When monoclinic Rb2Cr4O7 (space group No. 11) is calculated with DFT (r2SCAN), the incompressibility is 122 GPa.
When the (0 0 1) face of monoclinic SnIrTe (space group No. 14) is calculated with DFT (r2SCAN) (remark: on (001), next to Ir), the r2SCAN E_act for surface dissociation of CH4 (gas-phase initial state) is 0.82 eV, the r2SCAN activation energy for dissociation of adsorbed CH4 is 0.90 eV, the ETS for CH4 dissociation in r2SCAN is 0.82 eV and the final-state energy for CH4 dissociation onto adjacent sites (r2SCAN) is 0.59 eV.
We ran DFT (r2SCAN) on orthorhombic WCrNi2P4 (space group No. 59) and found that its crystallographic density Dx is 7.57 g/cm³, its crystal binding energy relative to isolated atoms is 4.74 eV/atom and its DOS(EF) is 0.343 per eV per atom.
When HfNbO4 (space group P-1) is calculated with DFT (r2SCAN) (remark: the magnetic order is undecided), the maximum on-site magnetic moment is 0.47 Bohr magnetons, the saturation magnetization is 0.17 T, the spin polarization ratio at the Fermi energy (absolute value) is 100 % and the energy by which FM order is favored over the best competing order is 0.0 meV per magnetic atom.
When cubic Fe2ZrSi (space group No. 225) is calculated with DFT (r2SCAN), the average volume per atom is 12.8 Å^3/atom.
When C15 CaPt2 (space group No. 227) is calculated with DFT (r2SCAN), the crystallographic density Dx is 12.76 g/cm³, the energy above the convex hull of competing phases is -99 meV per atom, the crystal binding energy relative to isolated atoms is 5.51 eV/atom and the DOS(EF) is 0.68 per eV per atom.
When triclinic Ca2V2O7 (space group No. 2) is calculated with DFT (r2SCAN), the magnetization M is 0.00 μ_B/atom.
When orthorhombic K2PtS (space group No. 63) is calculated with hybrid DFT (HSE06), the calculated minimum direct band gap is 0.73 eV, the calculated band gap including spin-orbit coupling is 0.58 eV, the crystallographic density Dx is 4.97 g/cm³ and the energy above the convex hull of competing phases is 44 meV per atom.
We ran hybrid DFT (HSE06) on tetragonal SrLaAlVO6 (space group No. 82) and found that its average volume per atom is 11.1 Å^3/atom.
We ran r2SCAN+rVV10 on the (1 0 0) face of orthorhombic Zn2PI (space group No. 33) and found that its surface energy per unit area is 0.51 J m⁻².
When the (0 0 1) face of orthorhombic Ti2RuAl (space group No. 51) is calculated with DFT (PBEsol), the electron work function is 4.55 eV.
We ran hybrid DFT (HSE06) on trigonal BaSr2Mg2Cu2P4 (space group No. 164) and found that its average volume per atom is 22.6 Å^3/atom.
When triclinic GeB4O7 (space group No. 2) is calculated with DFT (r2SCAN), the crystallographic density Dx is 2.37 g/cm³, the energy above the convex hull of competing phases is 55 meV per atom and the crystal binding energy relative to isolated atoms is 6.34 eV/atom.
When grossular garnet Ca3Al2Si3O12 is calculated with a hybrid's calculation of manganese's light (HSE06 ΔSCF on r2SCAN+U's structure, scaled to measurement), the Eem(Mn²⁺) is 2.16 eV.
We ran r2SCAN+rVV10 on tetragonal La2ReO5 (space group No. 87) and found that its crystallographic density Dx is 7.57 g/cm³, its energy above the convex hull of competing phases is -38 meV per atom and its crystal binding energy relative to isolated atoms is 6.94 eV/atom.
We ran DFT (r2SCAN) on sulvanite Cu3VS4 (space group P-43m) and found that its magnetization M is 0.00 μ_B/atom.
We ran PBEsol ΔSCF, scaled to measurement on monoclinic Cs2BaSrBr6 (space group No. 14) and found that its estimated E_abs (Ce³⁺, lowest 4f→5d) is 3.73 eV.
We ran DFT (r2SCAN) on Ir7Si4 (space group R-3m) and found that its E_f is -0.60 eV/atom.
We ran DFT (PBEsol) on tetragonal Ni5AlTe2 (space group No. 139) and found that its E_f is -0.24 eV/atom.
We ran r2SCAN+rVV10 on Sn3MoTe3O2F16 (space group C2) and found that its E_f is -2.30 eV/atom.
When rhombohedral SiB31P32 (space group No. 160) is calculated with r2SCAN+rVV10, the incompressibility is 168 GPa.
We ran r2SCAN+rVV10 on orthorhombic LiCdGaS3 (space group No. 58) and found that its average volume per atom is 21.1 Å^3/atom.
When Ag11AlTcO4(PO4)3 (space group P1) is calculated with DFT (r2SCAN), the E_f is -1.22 eV/atom.
When PdBi3 (space group I4/mmm) is calculated with DFT (LDA), the average volume per atom is 27.3 Å^3/atom.
When monoclinic Ba8Sb2Te2S3 (space group No. 12) is calculated with r2SCAN+rVV10, the magnetization M is 0.07 μ_B/atom.
We ran DFT (r2SCAN) on the (0 1 0) face of orthorhombic Zr3Ru2OsB3 (space group No. 38) and found that its surface energy per unit area is 2.87 J m⁻².
We ran DFT (r2SCAN) on HfZrIr2 (space group Cmcm) and found that its E_f is -1.04 eV/atom.
We ran DFT (r2SCAN) on tetragonal Ca5Ge2HI (space group No. 140) and found that its E_f is -0.84 eV/atom.
We ran DFT (r2SCAN) on the (0 1 0) face of orthorhombic Zr2GeAs (space group No. 63) and found that its electron work function is 4.26 eV.
We ran DFT (r2SCAN) on monoclinic WMo3C2 (space group No. 7) and found that its E_f is -0.11 eV/atom.
When Nb15O37 (space group C2/m) is calculated with DFT (r2SCAN), the average volume per atom is 14.1 Å^3/atom.
When trigonal LiScTe2 (space group No. 164) is calculated with DFT (r2SCAN), the shear modulus is 25 GPa and the elastic modulus is 62 GPa.